DFT results

LDA gives GaAlAsBi (space group P3m1) a volume of 26 Å^3/atom.

HISS gives Al₂B₂N₂SbAs (space group Cm) (remark: doubtful) a calculated direct gap E_g,dir of 0.462 eV.

PET-OMat-S (machine-learned potential) predicts that Ba2Sr2Ti2Te7Se (space group P1) has a Debye temperature from elastic constants of 142.5 K.

PBEsol+DMFT predicts that TaAlCo₄ (space group F4̄3m) has a calculated electronic band gap of 0.0 eV.

Stillinger-Weber (force field) predicts that Cd₄ZnSe₅ (space group I4̄m2) (remark: without LO-TO splitting) has a highest-frequency Γ mode without LO–TO splitting of 306 cm^-1.

r²SCAN predicts that CdHg₃ZnS₅ (space group R3m) (remark: without LO-TO splitting) has a highest-frequency Γ mode without LO–TO splitting of 320 cm^-1.

r²SCAN predicts that K2Na2SeTe (space group P4mm) has an electron effective mass of 0.26 m₀.

LDA predicts that KAgHfF6 (space group P312) has a lowest q = 0 optical phonon frequency ν_opt (minus sign if imaginary) of -26.64 cm^-1.

MACE-MPA-0 (machine-learned potential) predicts that Y₆SnSiC₂ (space group Fm3̄m) has a lowest q = 0 optical phonon frequency ν_opt (minus sign if imaginary) of -49.85 cm^-1.

OFR2 predicts that Y₂HfNbSi₂ (space group P4̄m2) has a formation energy from the elements of -0.7 eV per atom.

SevenNet-0 (machine-learned potential) gives CaCuGe (space group P63/mmc) (remark: doubtful: it relaxed to a cell whose proportions differ from the given one's by over 8%) a volume of 21 Å^3/atom. Experimentally, CaCuGe (Pna21) has a volume of 19.46 Å³/atom (diffraction).

optPBE-vdW gives Mo2PtCu (space group Pmm2) a volume of 15 Å^3/atom.

r²SCAN gives MgSn₅ (space group P6̄2m) (+2.25% axial strain in the [0001] direction) a volume of 26 Å^3/atom.

r²SCAN predicts that InBiOTe (space group Cmme) (P = 1.5 GPa) has a volume of 24 Å^3/atom.

BEEF-vdW gives alpha-Mg₂C₃ (-2.4% (001) biaxial strain) a volume of 12 Å^3/atom.

HSE06 gives BaPBiO6 (space group P312) an electron effective mass of 0.52 m₀.

PET-MAD-S 1.6+D3(BJ) (machine-learned potential) gives Rb2AgCuTe2 (space group P-6m2) a formation energy from the elements of -0.7 eV per atom.

r²SCAN gives AgAl₂AsSe₂ (space group I4̄m2) a volume of 24 Å^3/atom.

r²SCAN predicts that Mg2LaTaO6 (space group P21/c) (remark: without LO-TO splitting) has a highest-frequency Γ mode without LO–TO splitting of 790 cm^-1.

HSE06 gives MgScPt (space group Cmcm) (remark: without LO-TO splitting) a highest-frequency Γ mode without LO–TO splitting of 390 cm^-1.

r²SCAN predicts that SrCaPd₂Au₈ (space group Imm2) has a volume of 20 Å^3/atom.

GGA-PBEsol predicts that Ir₄Tl₄AlB (space group C2/m) has a volume of 17 Å^3/atom.

GGA-PBEsol gives BaVSbO6 (space group P312) (remark: doubtful: two programs disagree under PBEsol) a lowest q = 0 optical phonon frequency ν_opt (minus sign if imaginary) of 10.18 cm^-1.

r2SCAN+D3(BJ) gives Y2O2BrI (space group P4mm) (remark: without LO-TO splitting) a highest-frequency Γ mode without LO–TO splitting of 531 cm^-1.